GGA-PBE predicts that Ga₂PF in R3m, #160 has a calculated band gap of 1.0 eV.

As measured, WS2 (R3m) has an optical gap of 2.07 eV (3R). GW (G0W0 from PBE) gives 3R-WS2 in R3m a calculated band gap of 1.3 eV.

GW (G0W0 from PBE) gives Mg₃ZnO₄ in Pm-3m, #221 (+1.2% [111] uniaxial strain) a calculated band gap of 4.4 eV.

PBE0@PBE gives CdZn₂Se₃ in P3m1, #156 (+1% [11-20] uniaxial strain) a calculated band gap of 2.4 eV.

In experiments on CaTe (Fm-3m), the optical gap is 4.1 eV. GGA-PBE predicts that rock-salt CaTe has a calculated band gap of 1.6 eV.

PBE+D3(BJ) gives Al₂PAs in R3m, #160 (uniaxial ε_[0001] = +3%, ε⊥ = 0) a calculated band gap of 1.4 eV.

HSE06@PBE predicts that W2SSe2Te in Cm (+1.2% shear strain between [001] and [010]) has a calculated band gap of 1.3 eV.

rev-vdW-DF2 predicts that ZrF₄ in P2/c, #13 (remark: doubtful: it relaxed to a cell whose proportions differ from the given one's by over 8%) has a calculated band gap of 5.6 eV.

LDA predicts that C15 CaPd₂ has a calculated band gap of 0.0 eV.

HSE gives InGaAlP₃ in P3m1, #156 a calculated band gap of 2.0 eV.

HSE06@PBE gives CdZn₃SO₃ in Pm, #6 ((001) plane strained biaxially by +0.75%) a calculated band gap of 1.5 eV.

GGA-PBE gives Mg₃Sc in P6₃/mmc, #194 a calculated band gap of 0.0 eV.

Experiment gives HfO2 (phase not stated) a band gap of 5.5 eV (approximate). GGA-PBEsol predicts that rutile HfO₂ has a calculated band gap of 3.8 eV.

optB88-vdW predicts that TaReS3Te in P3m1 has a calculated band gap of 0.0 eV.

LDA gives Sn₄S₃Se₅ in Cm, #8 (54% unlike-species pairs, Cm ordering) a calculated band gap of 0.5 eV.

GLLB-SC predicts that Tl₃AsS₃ in R3m, #160 (pressure: 1 GPa) has a calculated band gap of 1.5 eV.

Measurements on unstrained La2S3 (phase not stated) find a band gap of 2.77 eV. LDA predicts that La₂S₃ in Pnma, #62 ((001) plane strained biaxially by +1%) has a calculated band gap of 0.8 eV.

HSE06@PBE predicts that CdZnCl4 in I-4 (-1% biaxial strain in the (100) plane) has a calculated band gap of 5.0 eV.

r²SCAN predicts that Pb3SeTe2 in P-3m1 has a calculated band gap of 0.8 eV.

Experiment gives unstrained TiO2 (rutile, P42/mnm) a band gap of 3.0 eV (bulk). PBE0 predicts that rutile TiO₂ in P4₂/mnm, #136 ((001) plane strained biaxially by +1%) has a calculated band gap of 4.1 eV.

revPBE predicts that Sr₄As₂O in I4/mmm, #139 has a calculated band gap of 1.3 eV.

r²SCAN predicts that a two-dimensional structure of AsNbS₄ has a calculated band gap of 0.0 eV.

As measured, SnSe2 (P-3m1) has a band gap of 1.0 eV (n-type). HSE06@PBE predicts that 1T-SnSe₂ (uniaxial ε_[11-20] = +1.5%, ε⊥ = 0) has a calculated band gap of 0.8 eV.

HSE predicts that WSeTe in P6₃mc, #186 has a calculated band gap of 1.2 eV.

GGA-PBE predicts that NbNi₃ in Pmmn, #59 has a calculated band gap of 0.0 eV.

In experiments on ZrO2 (tetragonal, P42/nmc) at ambient pressure, the band gap is 5.8 eV. HSE gives t-ZrO₂ (pressure: 1.5 GPa) a calculated band gap of 5.7 eV.

In experiments on Al2O3 (phase not stated), the band gap is 9.1 eV (single crystal, from linear temperature dependence to 0 K, VUV reflectance). GW (G0W0 from PBE) gives Al2O3 in R3m a calculated band gap of 6.3 eV.

HSE gives TlCaCl3 in Pm-3m (on the lattice of CsCaCl3) a calculated band gap of 5.0 eV.

r²SCAN+SOC predicts that NbMoS₄ in P-6m2, #187 ((0001) plane strained biaxially by +4.5%) has a calculated band gap of 0.0 eV.

As measured, unstrained ThRu2 (Fd-3m) has a band gap of 0 eV (a metal, no gap). GGA-PBEsol predicts that ThRu₂ in Fd-3m, #227 ((001) plane strained biaxially by +1%) has a calculated band gap of 0.0 eV.

HSE predicts that a two-dimensional structure of MoS₃ (biaxial strain ε∥ = -0.5%) (remark: doubtful: the cell may not be fully relaxed) has a calculated band gap of 1.1 eV.

SCAN gives B20 CoSi in P2₁3, #198 ((001) plane strained biaxially by +2.4%) a calculated band gap of 0.0 eV.